Simulation summary

ZrVS4 in P-6m2, ε_biax = -0.5% in the (0001) plane | PBE+D3(BJ) | magnetic moment 0.13 μB per atom
Sn3GeSi3 in Cm | PET-OMAD-S (machine-learned potential) | volume 26.0 Å3/atom
Ba2AgSb in Fm-3m, shear strain of +1.12% between the [110] and [001] directions | PET-OMat-S (machine-learned potential) | lowest optical phonon frequency at Γ (imaginary shown as negative) 53.32 cm-1
ordered GeS0.25Se0.625Te0.125 in Pm, -2% uniaxial deformation along [100] | DFT (r2SCAN) | directional harmonic mean hole mass ⟨1/mh*⟩⁻¹ 0.400 m_e
ordered Hf0.5Zr0.5O2 in I4_1/a, (001) biaxial strain, ε∥ = +4.5%, ε⊥ = 0 | DFT (PBE) | calculated lowest direct band-gap energy E_dir 3.716 eV
CrFeCo2P2 in P-62m | DFT (PBE) | volume 11.0 Å3/atom
rock-salt tantalum carbide in Fm-3m | AM05 | incompressibility 352 GPa [experiment: bulk modulus = 344 GPa (room-temperature experiment of Brown et al. 1966)]
ordered Sn0.25Ge0.5Si0.25O2 in C2 | DFT (PBE) | directional harmonic mean hole mass ⟨1/mh*⟩⁻¹ 3.685 m_e
zinc tin nitride in R3m | DFT-LDA | lowest optical phonon frequency at Γ (imaginary shown as negative) 93.05 cm-1
K2OsMoO6 in P4/mmm | AM05 | near-Fermi-level density of states (DOS, window half-width ≈ 0.2 eV) 0.291 states/eV per atom
ordered Sn0.5Ge0.5Te in P4/mmm | DFT (PBEsol) (remark: doubtful) | elastic tensor component C44 21.74 GPa | Hill-averaged Poisson ratio 0.218 | longitudinal sound speed in the polycrystalline material 3.892 km s⁻¹ | transverse elastic wave velocity in the polycrystal 2.336 km s⁻¹ | θD^el 252.2 K
Ir3PdGeSi3 in Pm | DFT-LDA | ΔEf -0.65 eV/atom